DFT results

Measurements on TiO2 (anatase, I41/amd) find a smallest direct gap of 3.5 eV. TiO2 [P3221] was studied in GFN1-xTB (tight binding), where its calculated minimum direct energy gap equals 3.199 eV.
Measurements on unstrained RuAl (Pm-3m) find a volume of 13.39 Å³/atom (diffraction). Within GGA-PBEsol, B2 ruthenium monoaluminide [Pm3̄m] (+0.8% uniaxial strain parallel to [001]) is found to have a V/N of 13 A^3/atom.
Within LDA, tetragonal Sr₃GaNbO₇ [I4mm] is found to have a calculated minimum direct energy gap of 0.947 eV.
Within r²SCAN, rhombohedral PtNi₃Zn₄ [R3] is found to have an electronic density of states near the Fermi level (within about 0.2 eV) of 0.461 states/eV per atom.
rhombohedral BiAlPAs [R3m] (keeping the InAlPAs lattice) was studied in r²SCAN, where its average distance from each atom to its closest neighbor equals 2.462 Å and its mean distance between the bismuth site and the 4 closest atoms equals 2.694 Å.
NiSi [Pmmn] (+2.4% uniaxial strain along [010]) was studied in RPBE, where its electronic density of states near the Fermi level (within about 0.2 eV) equals 0.297 states/eV per atom, its average band velocity magnitude at E_F equals 5.520 10⁵ m/s, its elastic strain energy equals 1.434 meV atom⁻¹ and its uniaxial stress σ (positive in tension) equals 1.974 GPa.
1T-PtSSe ((0001) plane strained biaxially by +1.6%) was studied in PBE+D3(BJ), where its a equals 3.736 Å, its lattice parameter c equals 4.600 Å, its D_calc equals 9.140 g/cm3, its average distance from each atom to its closest neighbor equals 2.465 Å, its shortest bond length from Pt to its first coordination sphere equals 2.443 Å and its distance from Pt to its farthest first-shell neighbor equals 2.507 Å.
rhombohedral ordered Si₂.₅Ge₀.₅C₂ [R3m] (P = 8 GPa) was studied in GGA-PBEsol, where its a equals 3.009 Å, its lattice parameter c equals 43.72 Å, its D_calc equals 3.795 g/cm3, its average distance from each atom to its closest neighbor equals 1.910 Å, its shortest bond length from Si to its first coordination sphere equals 1.844 Å and its distance from Si to its farthest first-shell neighbor equals 1.887 Å.